hexagonal Mo₄InC₂As [P6̄m2] was studied in r2SCAN-L, where its formation energy equals -0.07 eV per atom.

Within HISS, rhombohedral CaB₂GeO₆ [R3̄] is found to have a calculated band gap of 7.72 eV.

Within PBEsol+DMFT, NbAu4 [I4/m] (-2.4% uniaxial strain along [001], other dimensions held) is found to have a largest lasting moment of a d shell in the paramagnet of 0.501 μB, a largest instantaneous moment of a d shell of 1.847 μB and a mass enhancement of the quasiparticles of 1.273.

triclinic MgPbSeS [P1] was studied in DFT-r2SCAN, where its electron effective mass equals 0.48 electron masses.

rhombohedral TiNBr [R3̄m] (-3% uniaxial strain along [11-20], other dimensions held) was studied in HSE06+D3(BJ), where its calculated band gap equals 1.27 eV.

Within DFT-PBEsol, rhombohedral CdZn₄S₅ [R3m] (+5.4% shear strain between [0001] and [11-20]) is found to have an energy relative to the unstrained cell of 4.497 meV/atom and a shear stress of 1.315 GPa.

Within DFT-HSE06, rhombohedral V₃Mo₃Au₂ [R32] (on the lattice of V3Mo3Ni2) is found to have a density of states within about 0.2 eV of the Fermi level of 0.754 states/eV per atom.

Within DFT-PBEsol, rhombohedral Ba₃Sb₂O₈ [R3̄m] (-1.2% biaxial strain in the (0001) plane) is found to have a volume of 16.9 Å³ per atom.

tetragonal WRu₂Ni [I4/mmm] (on the lattice of WCo2Ni) was studied in DFT-r2SCAN, where its calculated band gap equals 0.00 eV.

Within DFT-PBEsol, cubic Ti₂MoNi [Fm3̄m] is found to have a phonon-limited resistivity at 300 K of 11.7 μΩ cm.

tetragonal Li₂LaGaO₄ [I4̄2m] was studied in MACE-MPA-0 (machine-learned potential), where its bulk modulus equals 106 GPa.

Within DFT (LDA), GaP [Pa-3] is found to have a calculated smallest direct gap of 0.171 eV. In the lab, GaP (zincblende, F-43m) shows a smallest direct gap of 2.89 eV (0 K).

Within DFT-HSE06, rhombohedral In₄Si₃GeO₁₄ [R3̄m] (remark: doubtful: it includes the strain energy of another functional's geometry) is found to have an energy of mixing from In2Si2O7 and In2Ge2O7 in the Fd-3m structure of -2.152 meV/atom.

Within DFT-PBEsol, full-Heusler Ba₂AuSb is found to have a volume of 33.4 Å³ per atom.

Within DFT-PBEsol, trigonal YbMn₂Sb₂ [P3̄m1] (remark: doubtful) is found to have a volume of 23.2 Å³ per atom. Experiment gives it a volume of 26.35 Å³/atom (diffraction).

Within DFT-r2SCAN, rhombohedral LiGaSn₂O₆ [R3] is found to have a formation energy of -1.96 eV per atom.

Within HISS, rhombohedral CrSiTe₃ [R3̄] is found to have a largest spin moment on one atom of 3.522 μB. In experiments on it, the ordered moment is 2.86 μB (layered rhombohedral, single crystal, for Cr, 2 K, dc magnetization).

Ir4Cu3 [R3] (at 20 GPa) was studied in CHGNet 0.3.0 (machine-learned potential) (remark: without LO-TO splitting), where its highest zone-center phonon equals 211 cm⁻¹.

Within DFT-PBEsol, tetragonal NbRh₃Ga₂ [P4/mmm] is found to have a volume of 14.0 Å³ per atom.

trigonal RbCu₃OSe [P3m1] was studied in DFT-HSE06, where its calculated band gap equals 2.42 eV.

Within DFT-HSE06, Mo2Pb3Sb [Fmm2] is found to have an elastic Debye temperature of 293.9 K.

orthorhombic MnCo₃B₂ [Fmm2] was studied in DFT-r2SCAN, where its magnetic moment equals 1.10 μB per atom.

Within PBEsol+D3(BJ), hexagonal BaAuSn [P6₃/mmc] (remark: doubtful: it includes the strain energy of another functional's geometry) is found to have a formation energy of -0.66 eV per atom.

rhombohedral Pt₂NiCuAl₂ [R3m] (+6.75% shear strain between [1-100] and [11-20]) was studied in PET-OMat-S (machine-learned potential), where its lowest optical phonon at the zone centre (negative if imaginary) equals 55.58 cm⁻¹.